Calculated properties

LaAl6 in Pm-3m, cubic; MACE-MPA-0 (machine-learned potential) (remark: without LO-TO splitting); highest phonon wavenumber at q = 0 (without LO–TO splitting) 466 cm-1
Mg2Si in Fm-3m, -2.25% biaxial strain in the (001) plane; DFT (PBEsol) (remark: without LO-TO splitting); highest phonon wavenumber at q = 0 (without LO–TO splitting) 300 cm-1; vs experimental value: unstrained Mg2Si (Fm-3m): highest zone-centre phonon = 267 cm⁻¹ (at 300 K)